{"formula": "Au₂Pb₅", "sg": "R3̄m", "case": "at 1 GPa", "xc": "HISS+SOC", "average DOS within approximately ±0.2 eV of the Fermi level [states/eV per atom]": 0.363}
{"formula": "Ti₂SiGeO₈", "sg": "I4̄m2", "xc": "SCAN+rVV10", "formation energy per atom [eV/atom]": -2.85}
{"formula": "V₅Ir", "sg": "Cmmm", "case": "at 4 GPa", "xc": "PET-OMat-S (machine-learned potential)", "average volume per atom [A^3/atom]": 13.2}
{"formula": "ordered In₀.₈Ga₀.₂P", "sg": "I4̄", "xc": "r2SCAN", "electron effective mass [m_e]": 0.09}
{"formula": "GaAlBAs3", "sg": "Cm", "case": "on the lattice of GaAlBP3", "xc": "PBEsol", "Voigt–Reuss–Hill shear modulus [GPa]": 55.30, "Hill-averaged Young's modulus [GPa]": 147.4, "Poisson's ratio (Hill)": 0.333, "longitudinal acoustic velocity (polycrystalline average) [km/s]": 6.390, "vt (polycrystal) [km/s]": 3.200}
{"formula": "Fe₆CoPt₂Ni₃", "sg": "P4mm", "xc": "PBEsol", "cell parameter a [Å]": 2.609, "unit-cell edge length c [Å]": 20.76, "ρ_calc [g/cc]": 11.28, "mean nearest-neighbour distance [Å]": 2.498}
{"formula": "C₉H₄Cl₃IO", "sg": "P1̄", "case": "at 1.5 GPa", "xc": "rVV10", "average volume per atom [A^3/atom]": 13.5, "experimental value": "C9H4Cl3IO (P-1) at ambient pressure: volume = 15.76 Å³/atom (296 K, diffraction)"}
{"formula": "RuGaCl₆", "sg": "R3̄", "xc": "r2SCAN+D3(BJ)", "average volume per atom [A^3/atom]": 20.4}